| Compound | Symmetry | Theory | Net magnetic moment [μB/atom] | measured |
|---|---|---|---|---|
| NiFe | C2/m | PBEsol | 1.63 | Fe0.5Ni0.5 (alloy, Fm-3m): saturation moment per atom = 1.65 μB (magnetisation) |